Computed values

As measured, MgSiO3 (R-3) at ambient pressure has a Debye temperature of 943 K (from elastic constants, from the density and sound velocities measured by Weidner and Ito). As measured, MgSiO3 (akimotoite, R-3) at ambient pressure has a Poisson's ratio of 0.24 and a longitudinal speed of sound of 10.1 km/s. As measured, MgSiO3 (ilmenite, R-3) at ambient pressure has a C44 of 106 GPa (single crystal) and a transverse speed of sound of 5.89 km/s (298 K, isotropic average from elastic moduli). PET-OMAD-S (machine-learned potential) gives akimotoite (magnesium metasilicate) (under an applied pressure of 9 GPa) a c44 of 122.1 GPa, a VRH Poisson's ratio of 0.256, a polycrystalline longitudinal sound velocity of 10.37 km s⁻¹, an aggregate shear-wave velocity VS of 5.940 km s⁻¹ and a Debye temperature ΘD from the average sound velocity of 963.3 K.
When MoP (hexagonal WC-type, P-6m2) is measured, the Debye temperature is 573 K (single crystal, calorimetric, specific heat). PET-OMAD-S (machine-learned potential) gives MoP (space group I41md) a c44 of 85.62 GPa, a VRH Poisson's ratio of 0.320, a polycrystalline longitudinal sound velocity of 6.760 km s⁻¹, an aggregate shear-wave velocity VS of 3.475 km s⁻¹ and a Debye temperature ΘD from the average sound velocity of 479.0 K.
rev-vdW-DF2 gives rhenium (Re) (space group #225) (remark: doubtful) a c44 of 228.0 GPa.
PET-OMat-S (machine-learned potential) gives MoVTaC₂ (space group #160) a c44 of 114.6 GPa, a VRH Poisson's ratio of 0.286, a polycrystalline longitudinal sound velocity of 6.494 km s⁻¹, an aggregate shear-wave velocity VS of 3.557 km s⁻¹ and a Debye temperature ΘD from the average sound velocity of 522.3 K.